Crystal	Symmetry	System	Theory	Result	experiment
ordered Cs0.5Na0.5Cl (11-20) surface	R-3m, no. 166	6.7 Å thick	HSE06@PBE	computed energy band gap 5.21 eV	-
ordered Hf0.5Zr0.5	R-3m, no. 166	-	vdW-DF-cx	density of states N(E) averaged over approximately E_F ± 0.2 eV 1.530 states/eV per atom; mean Fermi velocity ⟨v_F⟩ 4.443 10⁵ m/s	-
MnP-type FeP	Pnma, no. 62	+4.5% biaxial strain in the (001) plane	PBEsol	density of states N(E) averaged over approximately E_F ± 0.4 eV 0.574 states/eV per atom; maximum spin magnetic moment on a single atom 0.693 μ_B	unstrained FeP (MnP-type orthorhombic, helimagnetic, Pnma): ordered moment 0.46 μB (for Fe, neutron diffraction)
Sn4Si4C5Ge3	Pm, no. 6	neutral missing silicon atom (site 2 of 4), 32-atom supercell, elemental reference states	SevenNet-l3i5 (machine-learned potential)	formation energy E_f 0.90 eV	-